HSE06 run on Ta2CrIr (space group P4/mmm) (remark: without LO-TO splitting) finished: highest optical phonon frequency at Γ = 298 cm^-1
PET-OMat-S+D3(BJ) (machine-learned potential) run on MgP2 (space group Pna21) (remark: without LO-TO splitting) finished: highest optical phonon frequency at Γ = 461 cm^-1
PBEsol run on K3GeSe3 (space group C2/m) (remark: without LO-TO splitting) finished: highest optical phonon frequency at Γ = 291 cm^-1
r2SCAN run on SrZn4S5 (space group C2/m) (remark: without LO-TO splitting) finished: highest optical phonon frequency at Γ = 347 cm^-1
PET-OMat-S (machine-learned potential) run on Mg2Zn2S3Te (space group Cmmm) (remark: without LO-TO splitting) finished: highest optical phonon frequency at Γ = 276 cm^-1
PBEsol run on FeCuC5N6O (space group I4mm) (remark: without LO-TO splitting) finished: highest optical phonon frequency at Γ = 2231 cm^-1
PBEsol run on lithium indium telluride (LiInTe2) (space group P-3m1), at 2 GPa (remark: without LO-TO splitting) finished: highest optical phonon frequency at Γ = 282 cm^-1
HSE06 run on TiCoSi (space group P4/nmm), at 5 GPa (remark: without LO-TO splitting) finished: highest optical phonon frequency at Γ = 455 cm^-1
PBEsol run on cuprous aluminate (CuAlO2) (space group I-42d) (remark: without LO-TO splitting) finished: highest optical phonon frequency at Γ = 776 cm^-1; vs measured: CuAlO2 (delafossite, R-3m): highest zone-centre phonon = 767 cm⁻¹ (powder, Raman spectroscopy)
PBEsol run on Al3PO7 (space group R3m) (remark: without LO-TO splitting) finished: highest optical phonon frequency at Γ = 1165 cm^-1
PBEsol run on hafnium monosilicide (HfSi) (space group Fm-3m) (remark: without LO-TO splitting) finished: highest optical phonon frequency at Γ = 351 cm^-1
r2SCAN run on monoclinic dicopper tin trisulfide, -0.5% uniaxial strain along [001] (remark: without LO-TO splitting) finished: highest optical phonon frequency at Γ = 355 cm^-1
PBEsol run on Sr4SnP (space group P4/mmm) (remark: without LO-TO splitting) finished: highest optical phonon frequency at Γ = 186 cm^-1
PET-OMAD-S (machine-learned potential) run on MgInAl (space group Imma) (remark: without LO-TO splitting) finished: highest optical phonon frequency at Γ = 387 cm^-1
PBEsol run on Cd2GaPN4 (space group Pmn21), on the lattice of Cd2InPN4 (remark: without LO-TO splitting) finished: highest optical phonon frequency at Γ = 833 cm^-1
LC-ωPBE run on Cu2MnSiSe4 (space group I-42m), on the lattice of Cu2CdSiSe4 (remark: without LO-TO splitting) finished: highest optical phonon frequency at Γ = 447 cm^-1
r2SCAN run on La4Mg3Ga (space group R-3m) (remark: without LO-TO splitting) finished: highest optical phonon frequency at Γ = 206 cm^-1
MACE-MPA-0 (machine-learned potential) run on SrLaPt2Zn2 (space group P-3m1) (remark: without LO-TO splitting) finished: highest optical phonon frequency at Γ = 173 cm^-1
PBEsol run on ZrZn7 (space group Fm-3m) (remark: without LO-TO splitting) finished: highest optical phonon frequency at Γ = 241 cm^-1
r2SCAN run on Al2GaP3 (space group R3) (remark: without LO-TO splitting) finished: highest optical phonon frequency at Γ = 439 cm^-1
r2SCAN+D3(BJ)-ATM run on SrAgSCl (space group P4/nmm), +2.4% uniaxial strain along [001] (remark: without LO-TO splitting) finished: highest optical phonon frequency at Γ = 282 cm^-1
r2SCAN run on YZn2Ga2 (space group I4/mmm) (remark: without LO-TO splitting) finished: highest optical phonon frequency at Γ = 257 cm^-1
PBEsol run on In2Al2PAs3 (space group Cm) (remark: without LO-TO splitting) finished: highest optical phonon frequency at Γ = 388 cm^-1
MACE-MPA-0 (machine-learned potential) run on MgLa2ZrO6 (space group R-3), on the lattice of MgLa2TiO6 (remark: without LO-TO splitting) finished: highest optical phonon frequency at Γ = 755 cm^-1
PBEsol run on IrSi2 (space group I4/mcm) (remark: without LO-TO splitting) finished: highest optical phonon frequency at Γ = 467 cm^-1
PBEsol run on Ti3NbMoAl (space group I4/mmm) (remark: without LO-TO splitting) finished: highest optical phonon frequency at Γ = 319 cm^-1
MACE-MPA-0 (machine-learned potential) run on MoCr7 (space group I4/mmm), +2% biaxial strain in the (001) plane (remark: without LO-TO splitting) finished: highest optical phonon frequency at Γ = 303 cm^-1
rigid-ion Morse (force field) run on SrCaO2 (space group Pnma) (remark: without LO-TO splitting) finished: highest optical phonon frequency at Γ = 637 cm^-1
MACE-MPA-0 (machine-learned potential) run on KNa2H3 (space group Immm) (remark: without LO-TO splitting) finished: highest optical phonon frequency at Γ = 931 cm^-1
PET-OMAD-S (machine-learned potential) run on Mg2Hg2Se3Te (space group R3m), on the lattice of Cd2Hg2Se3Te (remark: without LO-TO splitting) finished: highest optical phonon frequency at Γ = 288 cm^-1
SevenNet-0+D3(BJ) (machine-learned potential) run on Zn2OCl2 (space group P-3m1) (remark: without LO-TO splitting) finished: highest optical phonon frequency at Γ = 377 cm^-1
PBEsol run on TaIrSi (space group F-43m) (remark: without LO-TO splitting) finished: highest optical phonon frequency at Γ = 288 cm^-1